MS-PBEl run on Pd4Al in I4/m finished: atomic volume = 14 Å3/atom
PET-MAD-S 1.6 (machine-learned potential) run on HfTa2AlC4 in P1 finished: atomic volume = 11 Å3/atom
HSE06 run on monoclinic Al4Au2Sc3 in C2/m finished: atomic volume = 19 Å3/atom
MEAM (force field) run on hexagonal CuCo in P-6m2, P = 2 GPa finished: atomic volume = 11 Å3/atom
r²SCAN run on tetragonal Au3Ni4Cr in I4/mmm (remark: doubtful) finished: atomic volume = 14 Å3/atom
r²SCAN run on MgLaLuO4 in Aem2, at 4 GPa finished: atomic volume = 12 Å3/atom
PET-OMat-S (machine-learned potential) run on Zn5SSe3Te in R3m finished: atomic volume = 20 Å3/atom
r²SCAN run on trigonal IrLaSbO6 in P312, -4.5% (0001) biaxial strain finished: atomic volume = 13 Å3/atom
LAK run on hexagonal SnPtTi in P63/mmc finished: atomic volume = 18 Å3/atom; vs observed: SnPtTi (F-43m): volume 19.48 Å³/atom (diffraction)
PBEsol run on orthorhombic CoRu4Mo3 in Cmm2 finished: atomic volume = 14 Å3/atom
PBEsol run on monoclinic PdAg3PtNb in C2/m finished: atomic volume = 16 Å3/atom
r2SCAN+rVV10 run on Fe2Cr3O12 in P21/c (remark: not the ground state) finished: atomic volume = 14 Å3/atom
PBEsol run on Sc2InGa2N5 in I4mm finished: atomic volume = 11 Å3/atom
PET-OMat-S (machine-learned potential) run on monoclinic Ru5Nb4Ta in P2/m, P = 2.5 GPa finished: atomic volume = 16 Å3/atom
MS1 run on cubic SrTlF3 in Pm-3m finished: atomic volume = 22 Å3/atom
r²SCAN run on orthorhombic Cu3IrTa4 in Pmmm, uniaxial strain ∥ [010]: +1.5% finished: atomic volume = 15 Å3/atom